Simulation summary

Cr8MnO16Zn3 [C222] by r²SCAN → highest spin magnetic moment among all atomic sites 4.450 Bohr magnetons
Br2H4MnO2 [C2/m] by LDA+U (remark: not the ground state) → magnetization M 0.6 μB/atom
InOPr3 [Pm-3m] by r²SCAN+rVV10 → mean atomic volume 25 Å³ per atom [measured: volume 24.73 Å³/atom (120 K, diffraction)]
CoNi4Si10 [I4/m] by r²SCAN → unit cell dimension a 8.453 Å, lattice parameter c 5.359 Å, D_calc 4.984 g/cm3, mean nearest-neighbour (NN) spacing 2.306 Å, shortest bond length from Co to its first coordination sphere 2.303 Å, maximum distance from Co to its first-shell neighbors 2.303 Å
ordered Sr0.875Ca0.125TiO3 [Pm-3m], -1% biaxial strain parallel to (111) by PET-OMat-S (machine-learned potential) → strain-induced change in total energy 2.654 meV atom⁻¹, ⟨σ_∥⟩ (tension positive) -3.541 GPa
Co2P4Sr [Fddd] by PBE → magnetization M 0.0 μB/atom
NiAs-type SnCu [P63/mmc], -0.5% uniaxial strain along [0001] by r²SCAN → average DOS within approximately ±0.2 eV of the Fermi level 0.295 states/eV per atom, Fermi velocity averaged over the Fermi surface 11.78 10⁵ m/s, strain-induced change in total energy 0.211 meV atom⁻¹, uniaxial normal stress (compression negative) -0.797 GPa
N5Nb3Ti2 [P-6m2] by r²SCAN+rVV10 → average DOS within approximately ±0.2 eV of the Fermi level 0.462 states/eV per atom
O6Pb2SnTi [P4mm] by SevenNet-0 (machine-learned potential) → lowest ω_opt(Γ) (< 0 if imaginary) 29.19 cm⁻¹
ordered ZnS0.8Te0.2 [I-4m2], (001) in-plane biaxial strain of +1.5%, no out-of-plane cell relaxation by PBEsol → mean nearest-neighbour (NN) spacing 2.387 Å, shortest bond length from Te to its first coordination sphere 2.588 Å, maximum distance from Te to its first-shell neighbors 2.588 Å
ordered Sc0.5Ga0.5N [R3m] by PBE → D_calc 4.467 g/cm3, mean nearest-neighbour (NN) spacing 2.011 Å, unit cell dimension a 3.343 Å, lattice parameter c 16.44 Å, average of the 4 shortest interatomic distances from the Ga site 2.018 Å
ordered ScGa0.5Al0.5O3 [P-6m2] by optB88-vdW → reciprocal of the direction-averaged inverse hole effective mass 1.181 m_e
MgPbO2 [P4mm], at 3 GPa by HSE06@PBE → calculated band gap 2.2 eV
BiO4Sb [P21/c] by PBEsol → calculated minimum direct band gap 1.440 eV
AlBIn2N4 [Cm] by LAK → calculated band gap 1.1 eV
ordered Si0.5Ge0.5 [P-6m2], -1.5% biaxial strain parallel to (10-10) by AM05 → lowest ω_opt(Γ) (< 0 if imaginary) 64.64 cm⁻¹
ordered In0.5Al0.5Sb [I-42d], +3% biaxial strain parallel to (001) by PBE+D4 (remark: without LO-TO splitting) → highest Γ-point phonon frequency 296 cm⁻¹
O6SnSrTi2 [P4/mmm] by MACE-MPA-0+D3(BJ) (machine-learned potential) → mean atomic volume 12 Å³ per atom
HfSi [Cmcm] by PET-OMat-S (machine-learned potential) → total energy with respect to the Pnma structure 350.6 meV atom⁻¹
ClTl [Fm-3m], [110], [001] shear strain component = +2.25% by PBE (remark: without LO-TO splitting) → highest Γ-point phonon frequency 61 cm⁻¹ [measured: unstrained ClTl (Pm-3m): zone-centre TO phonon 64 cm⁻¹ (far-infrared spectroscopy)]
ordered SnGe1.5Si0.5N4 [Pm], +2% biaxial strain parallel to (001) by GLLB-SC → effective mass of electrons 0.22 m_e
Mg2HgZnO4 [P4mm] by PBE → mean atomic volume 12 Å³ per atom
AlO4Ta [Cmmm], [100], [001] shear strain component = +3.6% by PET-OMAD-S (machine-learned potential) → strain-induced change in total energy 4.805 meV atom⁻¹, shear stress 4.117 GPa
Ba2O5Sb2 [P21/c], +2% biaxial strain parallel to (001) by PBEsol+D3(BJ) → calculated band gap 1.7 eV